Computed values

Compound; Symmetry; Case; Method; Remark; Result; expt.
NbTi3O8; C2/m, #12; +2.4% strain along [100], no Poisson relaxation; PBE; -; "largest local magnetic moment (spin contribution) 0.118 μB; elastic strain energy 4.825 meV per atom; uniaxial tensile stress (negative in compression) 5.994 GPa"; -
K2FeNb5O15; Cmmm, #65; -; r2SCAN; -; largest local magnetic moment (spin contribution) 4.110 μB; -
Li2Ag3MnF8; P1, #1; -; r2SCAN; -; largest local magnetic moment (spin contribution) 3.760 μB; -
Ca4FeTaO8; Cmmm, #65; same cell size and shape as Sr4FeTaO8; PBE+U; -; largest local magnetic moment (spin contribution) 4.140 μB; -
Na2Ti7V2O19; C2/m, #12; -; r2SCAN; -; largest local magnetic moment (spin contribution) 1.000 μB; -
LaGdO2Te; P3m1, #156; -; LDA; -; largest local magnetic moment (spin contribution) 6.860 μB; -
MgCr2O4; Cmc21, #36; uniaxial strain ε = -1% along [001]; PBE; -; "largest local magnetic moment (spin contribution) 2.280 μB; elastic strain energy 0.858 meV per atom; uniaxial tensile stress (negative in compression) -2.850 GPa"; unstrained MgCr2O4 (phase not stated): ordered moment 2.63 μB (for Cr, 4.2 K)
Rb3K2Fe3O6; I-42d; -; r2SCAN; -; largest local magnetic moment (spin contribution) 3.840 μB; -
CoRh; P-6m2, #187; same cell size and shape as CoFe; PBE; doubtful; largest local magnetic moment (spin contribution) 1.146 μB; -
normal spinel CoGa2O4; -; -; PBEsol; doubtful; largest local magnetic moment (spin contribution) 2.505 μB; -
ordered Ba0.5Sr0.5Cr2O4; Immm, #71; -; r2SCAN; -; largest local magnetic moment (spin contribution) 2.750 μB; -
TaV2O6; P42nm, #102; -; r2SCAN; -; largest local magnetic moment (spin contribution) 1.720 μB; -
LiMnO2; P-1, #2; under biaxial strain of -4.5% in the (001) plane; HSE06; -; largest local magnetic moment (spin contribution) 3.672 μB; LiMnO2 (Pmmn): ordered moment 3.69 μB (for Mn, at 11 K, by neutron diffraction, on a powder)
cubic Mo4GaSe8; -; (111) biaxial strain, ε_∥ = +1%, ε_⊥ = 0; PBEsol; doubtful: the cells may differ in a second way, such as a distortion that only some of them made, so their differences needn't come from the stated change; "largest local magnetic moment (spin contribution) 0.174 μB; elastic strain energy -0.650 meV per atom; average in-plane normal stress (+ tensile, − compressive) 1.348 GPa"; -
Re2O4Cl5; P1, #1; -; LDA; -; largest local magnetic moment (spin contribution) 0.632 μB; -
Ba2CoSO6; C2, #5; -; r2SCAN; -; largest local magnetic moment (spin contribution) 2.620 μB; -
NaFeGeO4; P213; -; PBE+U; -; largest local magnetic moment (spin contribution) 4.250 μB; -
RbKVO3; Cmcm, #63; -; r2SCAN; -; largest local magnetic moment (spin contribution) 1.050 μB; -
Ta4Ni2C; Fd-3m; -; PBE; -; largest local magnetic moment (spin contribution) 0.000 μB; -
rutile NiF2; P42/mnm; +1.6% uniaxial strain along [110], other dimensions held; PBEsol+U; -; largest local magnetic moment (spin contribution) 1.824 μB; unstrained NiF2 (tetragonal, P42/mnm): ordered moment 2 μB (for Ni, 23 K)
TaMo3S5Se3; P3m1, #156; (0001) biaxial strain, ε_∥ = +3%, ε_⊥ = 0; HSE06; doubtful; largest local magnetic moment (spin contribution) 0.026 μB; -
MgFeGa4O8; F-43m, #216; at p = 9 GPa; PBEsol; -; largest local magnetic moment (spin contribution) 3.100 μB; -
MnBiSbTe4; -; freestanding sheet; LAK; -; largest local magnetic moment (spin contribution) 4.292 μB; -
Na11Li3Co2O9; P3, #143; -; PBE+U; -; largest local magnetic moment (spin contribution) 2.640 μB; -